Simulation summary

Within r2SCAN meta-GGA, Ruddlesden-Popper barium orthostannate is found to have an a-axis length of 4.159 Å, a c-axis length of 13.31 Å, a mass density of 6.598 g/cm3, an average nearest-neighbour interatomic distance of 2.235 Å, a shortest O nearest-neighbour distance of 2.066 Å and a longest O–neighbour distance in the first coordination sphere of 2.079 Å. In the lab, it shows a = 4.146, c = 13.29 Å (powder X-ray diffraction). In the lab, Ba2SnO4 (I4/mmm) shows a density of 6.4 g/cm³ (nanostructure, experimental, nanocrystalline powder, hydrostatic in toluene).
Within r²SCAN+D3(BJ), BiSI (P3m1) is found to have an a-axis length of 4.144 Å, a c-axis length of 6.619 Å, a mass density of 6.207 g/cm3, an average nearest-neighbour interatomic distance of 2.903 Å and an average distance between I and its 3 nearest neighbours of 3.225 Å. Experimentally, BiSI (paraelectric phase I, Pnma) has a density of 6.6 g/cm³.
Within r2SCAN meta-GGA, InCuAg (I4mm) is found to have an a-axis length of 3.276 Å, a c-axis length of 9.400 Å, a mass density of 9.421 g/cm3, an average nearest-neighbour interatomic distance of 2.729 Å, a shortest In nearest-neighbour distance of 2.770 Å and a longest In–neighbour distance in the first coordination sphere of 3.276 Å.
CdZn4SeTe4 (R3m) (+1.2% biaxial strain in the (10-10) plane) was studied in HSE06 hybrid DFT, where its a-axis length equals 4.321 Å, its c-axis length equals 54.03 Å, its mass density equals 5.435 g/cm3, its average nearest-neighbour interatomic distance equals 2.633 Å, its shortest Se nearest-neighbour distance equals 2.487 Å and its longest Se–neighbour distance in the first coordination sphere equals 2.617 Å.
CsNO2 (cesium nitrite) (Cm) was studied in r2SCAN meta-GGA (remark: doubtful: two programs disagree under PBEsol), where its a-axis length equals 7.525 Å and its unit-cell edge length b equals 5.852 Å.
B3 beryllium telluride was studied in r2SCAN meta-GGA, where its a-axis length equals 5.657 Å, its mass density equals 5.012 g/cm3, its average nearest-neighbour interatomic distance equals 2.450 Å and its average distance between Te and its 4 nearest neighbours equals 2.450 Å. As measured, it has a = 5.627 Å (zincblende) and a density of 5.09 g/cm³ (zincblende, calculated density).
Within HSE06 hybrid DFT, VTlCs2Se4 (I-42m) is found to have an a-axis length of 8.665 Å, a c-axis length of 7.828 Å, a mass density of 4.729 g/cm3, an average nearest-neighbour interatomic distance of 2.706 Å, a shortest Se nearest-neighbour distance of 2.272 Å and a longest Se–neighbour distance in the first coordination sphere of 2.272 Å.
Within GGA-PBEsol, GaCoRuZr (F-43m) is found to have an a-axis length of 6.108 Å, a mass density of 9.355 g/cm3 and an average nearest-neighbour interatomic distance of 2.645 Å.
scheelite-type barium tungstate (I41/a) (P = 1.5 GPa) was studied in r2SCAN meta-GGA, where its a-axis length equals 5.610 Å, its c-axis length equals 12.55 Å, its mass density equals 6.477 g/cm3, its average nearest-neighbour interatomic distance equals 1.938 Å, its shortest W nearest-neighbour distance equals 1.782 Å and its longest W–neighbour distance in the first coordination sphere equals 1.782 Å. As measured, BaWO4 (I41/a) at ambient pressure has a = 5.61, c = 12.71 Å. As measured, BaWO4 (tetragonal, I41/a) at ambient pressure has a density of 6.4 g/cm³.
BaSe3 (barium triselenide) (Pc) was studied in GGA-PBEsol, where its a-axis length equals 5.121 Å, its unit-cell edge length b equals 7.778 Å, its c-axis length equals 7.899 Å, its mass density equals 5.128 g/cm3, its average nearest-neighbour interatomic distance equals 2.609 Å and its angle β between the conventional lattice vectors a and c equals 129.6 °. In the lab, BaSe3 (BaS3 type, P-421m) shows a density of 5.52 g/cm³ (X-ray powder diffraction).
Within r2SCAN meta-GGA, A15 PtCr3 (P = 1.5 GPa) is found to have an a-axis length of 4.629 Å, a mass density of 11.76 g/cm3, an average nearest-neighbour interatomic distance of 2.383 Å, a shortest Cr nearest-neighbour distance of 2.314 Å, a longest Cr–neighbour distance in the first coordination sphere of 2.834 Å and a volumetric strain of -0.530 %. Measurements on PtCr3 (A15, Pm-3n) at ambient pressure find a = 4.706 Å.
Within r2SCAN meta-GGA, GaCoBa2 (R3m) is found to have an a-axis length of 4.290 Å, a c-axis length of 26.80 Å, a mass density of 4.704 g/cm3 and an average nearest-neighbour interatomic distance of 2.894 Å.
Mg2BaO3 (Immm) (P = 4 GPa) was studied in r2SCAN meta-GGA, where its a-axis length equals 3.555 Å, its unit-cell edge length b equals 4.136 Å, its c-axis length equals 10.45 Å, its mass density equals 5.056 g/cm3, its average nearest-neighbour interatomic distance equals 2.129 Å and its shortest Mg nearest-neighbour distance equals 1.998 Å.
Cd2MnS3 (P63mc) was studied in r2SCAN meta-GGA (remark: not the ground state), where its a-axis length equals 4.106 Å, its c-axis length equals 19.97 Å, its mass density equals 4.281 g/cm3 and its average nearest-neighbour interatomic distance equals 2.485 Å.
Ti6O (P-31m) (biaxial ε_∥ = +1%, (11-20) plane) was studied in r2SCAN meta-GGA, where its a-axis length equals 5.131 Å, its c-axis length equals 4.773 Å, its mass density equals 4.670 g/cm3, its average nearest-neighbour interatomic distance equals 2.093 Å, its shortest Ti nearest-neighbour distance equals 2.083 Å and its longest Ti–neighbour distance in the first coordination sphere equals 2.101 Å. In experiments on unstrained Ti6O (P-31m), a = 5.13, c = 4.74 Å (diffraction).
Within r2SCAN meta-GGA, ZrO2 (P42/nmc) is found to have an a-axis length of 3.603 Å, a c-axis length of 5.226 Å, a mass density of 6.031 g/cm3 and an average distance between Zr and its 4 nearest neighbours of 2.077 Å. When it is measured, a = 5.11 Å (tetragonal, face-centred fluorite-type cell) and the density is 6.1 g/cm³ (tetragonal).